Computed values

ScCoRuGe [F-43m] by r2SCAN meta-GGA -> unscreened plasma energy of free electrons 1.52 eV, lowest plasmon 17.25 eV, sunlight absorbed by an opaque piece 48 %, daylight through a 10 nm film 25 %, mean interband ε2 from 800 to 2500 nm 25
YCu₂Ga₅ [Immm, orthorhombic] by r2SCAN meta-GGA -> permittivity at 633 nm (ε1) -6.2, permittivity at 633 nm (ε2) 41
cobalt(II) metavanadate [Amm2, orthorhombic] by r2SCAN+U -> net moment 0.00 μB/atom; vs experiment: CoV2O6 (P-1): saturation moment per atom = 0.3556 μB (single crystal, in a saturating field, magnetisation)
CaPd₄Si₄ [P4₂/nmc, tetragonal] by r2SCAN meta-GGA -> reflectance (450 nm) 52 %, reflectance (550 nm) 56 %, reflectance (633 nm) 54 %, reflectance (650 nm) 53 %
Na₅ReN₄ [Pmmn, orthorhombic] by HSE06 hybrid DFT -> calculated least direct gap 3.14 eV, calculated band gap with spin-orbit coupling 3.14 eV, calculated least direct gap with spin-orbit coupling 3.14 eV
Ce₂PaS₆ [Immm, orthorhombic] by r2SCAN meta-GGA -> volume 23.6 Å³/atom
Rb₂CuVS₄ [Fddd, orthorhombic] by r2SCAN+rVV10 -> mean Bader charge (Rb) 0.83 e, mean Bader charge (Cu) 0.52 e, mean Bader charge (V) 1.57 e, mean Bader charge (S) -0.94 e
Y₂Co₃Ru [P6₃/mmc, hexagonal] by r2SCAN meta-GGA -> plasma frequency 2.53 eV, rms Fermi velocity 2.59 ×10⁵ m/s, resistivity times mean free path 22.7 ×10⁻¹⁶ Ω m², lowest plasma frequency 2.10 eV, highest plasma frequency 2.72 eV, resistivity times mean free path along best axis 20.6 ×10⁻¹⁶ Ω m²
Y2Ag2US6 [C2/m] by HSE06 hybrid DFT -> calculated band gap 2.42 eV
Tl₃U₂NpS₆ [C2/m, monoclinic] by r2SCAN+rVV10 -> nearest neighbours (U–S) 2.80 Å, nearest neighbours (Np–S) 2.81 Å, nearest neighbours (Tl–S) 3.22 Å
Ru₂TiSi [P4/mmm, tetragonal] by r2SCAN meta-GGA -> plasma frequency 1.48 eV, rms Fermi velocity 5.23 ×10⁵ m/s, resistivity times mean free path 126 ×10⁻¹⁶ Ω m², lowest plasma frequency 1.42 eV, highest plasma frequency 1.50 eV, resistivity times mean free path along best axis 125 ×10⁻¹⁶ Ω m²
BaNiUSe₃ [Cmcm, orthorhombic] by r2SCAN+rVV10 -> volume 25.1 Å³/atom
SrLa₂Cu₂O₆ [I4/mmm, tetragonal] by HSE06 hybrid DFT -> calculated band gap 2.86 eV
CsCl-type thallium monobromide [Pm3̄m, cubic] by r2SCAN+rVV10 -> electrons per atom (filled shells, Tl 6s) 1.9, band centre from the valence band top (filled shells, Tl 6s) -3.88 eV, electrons per atom (filled shells, Tl 6p) 0.9, electrons per atom (filled shells, Br 4p) 5.4, band centre from the valence band top (filled shells, Br 4p) -1.70 eV
Ta₃W [Cmmm, orthorhombic] by r2SCAN meta-GGA -> mean Bader charge (Ta) 0.16 e, mean Bader charge (W) -0.48 e
Ac₂ZnCoO₆ [Fm3̄m, cubic] by r2SCAN+U -> electron density of states mass 0.67 m_e, effective density of conduction states at 300 K 1.4e+19 per cm³, distance to the next conduction band of its spin 0.51 eV, hole mass 1.1 m_e, hole density of states mass 6.2 m_e, effective density of valence states at 300 K 3.9e+20 per cm³
CsBaMnS4 [P21/m] by HSE06 hybrid DFT -> calculated least direct gap 1.30 eV
Sc₃PtGa₂Al₃ [P6̄2m, hexagonal] by r2SCAN meta-GGA -> mean Bader basin volume (Sc) 11.7 Å³, mean Bader basin volume (Pt) 36.0 Å³, mean Bader basin volume (Ga) 29.0 Å³, mean Bader basin volume (Al) 9.8 Å³
Fe₄CuAl₅ [P4/mmm, tetragonal] by r2SCAN meta-GGA -> states at the Fermi level 0.37 per eV per atom
RbBa₄P₃O [I4/mcm, tetragonal] by r2SCAN+rVV10 -> energy of formation -1.52 eV/atom
(NH₄)₂PO₃F [Pna2₁, orthorhombic] by r2SCAN+rVV10 -> field gradient Vzz (P) 8.41 ×10²¹ V/m², field gradient's asymmetry (P) 0.26, field gradient Vzz (F) 16.1 ×10²¹ V/m², field gradient's asymmetry (F) 0.02
Ca₃NiTiO₆ [R3̄c, rhombohedral] by r2SCAN+U -> gap slope with pressure 1.0 meV/GPa, calculated gap slope with log volume -0.12 eV, calculated least direct gap slope with log volume -0.54 eV, log moment slope with log volume 0.00, hydrostatic bulk modulus 121 GPa
Cu2PdGe [Fmmm] by r2SCAN meta-GGA -> volume 13.3 Å³/atom
Ca₄Pd₂Ga₃ [C2/m, monoclinic] by r2SCAN meta-GGA -> states at the Fermi level 0.44 per eV per atom